Formula; Symmetry; Case; experiment; Theory; Remark; Result
Cd2SeTe; P4/nmm; -; -; r²SCAN+rVV10; -; calculated E_gap 0.00 eV
intermetallic Ru2CuAl6; C2/c; -; -; PBEsol; -; "electronic DOS in a window of about ±0.4 eV centered on the Fermi energy 0.475 states/eV per atom; modulus of rigidity (Hill average) 32.22 GPa; VRH Young's modulus 88.45 GPa; Γ-point frequency of the computational cell's topmost phonon branch 337.4 cm⁻¹; energy relative to the Immm ordering -0.593 meV/atom; Poisson's ratio (Hill) 0.372"
intermetallic Cu6InSn; P-6m2; (0001)-plane biaxial strain: +0.75%; -; PET-OMat-S (machine-learned potential); -; mean atomic volume 14.5 Å³/atom
intermetallic TiV3Co8; P-4m2; -; -; PET-OMat-S (machine-learned potential); without LO-TO splitting; ω_max(Γ) 394 cm⁻¹
intermetallic Cr3Fe; Pm-3n; -; -; r2SCAN; doubtful; bulk modulus B 286 GPa
Ta2Se3 (tantalum selenide); P21/m; (100)-plane biaxial strain: +1.5%; "Ta2Se3 (P21/m): a = 6.495, b = 3.408, c = 9.206 Å (cell quoted from ICSD 42982, on the paper's own axes); unstrained Ta2Se3 (Mo2S3 type, P21/m): density = 10.04 g/cm³ (X-ray density, X-ray diffraction)"; r2SCAN; -; "lattice parameter along the a axis 6.583 Å; unit-cell edge length b 3.477 Å; c-axis lattice parameter 9.410 Å; theoretical density 9.569 g/cm^3; average distance from each atom to its closest neighbor 2.578 Å; shortest Se–neighbor distance in the first coordination shell 2.513 Å"
Y3C (yttrium carbide); R-3m; -; -; r2SCAN; -; ΔE_f -0.28 eV per atom
intermetallic Ca3Ga4Al2; C2/m; -; -; MS-PBEl; -; electronic DOS in a window of about ±0.2 eV centered on the Fermi energy 0.390 states/eV per atom
intermetallic PdAl2; Fm-3m; at p = 16 GPa; -; r²SCAN+D3(BJ)-ATM; -; mean atomic volume 15.3 Å³/atom
CdPb4S5 (cadmium lead sulfide); I4/mmm; uniaxially strained by -2% along [100]; -; evGW@r²SCAN; -; calculated E_gap 1.13 eV
In3Te4 (indium telluride); R-3m; -; -; optB86b-vdW; -; electronic DOS in a window of about ±0.2 eV centered on the Fermi energy 0.212 states/eV per atom
HfTi3Bi2P2 (hafnium titanium bismuth phosphide); P3m1; -; -; SCAN+rVV10; -; "spectral reflectance at 589 nm 47.69 %; refractive index n (λ = 589 nm) 3.385; optical constant k at λ = 589 nm 2.580; refractive index n (λ = 193 nm) 1.640; optical constant k at λ = 193 nm 2.260"